Calculated properties

crystal & symmetry & case & theory & result & observed \\
\hline
Pd$_{3}$NiGe$_{2}$Si$_{2}$ & Pm & - & PBEsol & mean Pd-site bond distance (CN = 10) 2.669 Å & - \\
Na$_{3}$Cl$_{2}$I & P-3m1 & +0.8% biaxial strain in the (0001) plane & HSE06@PBE & calculated smallest valence-to-conduction band gap at the same k-point 3.895 eV & - \\
Sr$_{2}$TiSnO$_{6}$ & P4/mcc & - & rigid-ion Morse (force field) & cell volume per atom 13 Å^3/atom & - \\
Na6Cl5Br & Cmmm & - & PBE0@PBE & calculated bandgap energy 6.8 eV & - \\
AgMn3F10 & Fddd & - & PBE+U & maximum local spin moment 3.950 Bohr magnetons & - \\
NbVN$_{2}$ & Pmm2 & -0.8% biaxial strain in the (001) plane & SevenNet-l3i5 (machine-learned potential) & lowest ω$_{opt}$(Γ) (< 0 if imaginary) -99.13 cm⁻¹ & - \\
Ba$_{2}$TiSnO$_{6}$ & P4/mmm & -1% uniaxial strain along [001] & r2SCAN+rVV10 & average electron effective mass 0.39 m_0 & - \\
hexagonal-diamond Ge & P63/mmc & at 4.5 GPa & PBEsol & lattice parameter a 3.918 Å; lattice parameter c 6.461 Å; crystallographic density D$_{x}$ 5.616 g cm⁻³; mean nearest-neighbour (NN) spacing 2.404 Å; minimum first-shell distance around Ge 2.404 Å; distance from Ge to its farthest first-shell neighbor 2.417 Å & Ge (Fd-3m) at ambient pressure: density = 5.36 g/cm³ (298 K); Ge (P63/mmc): a = 3.986, c = 6.577 Å (nanostructure, synchrotron X-ray diffraction) \\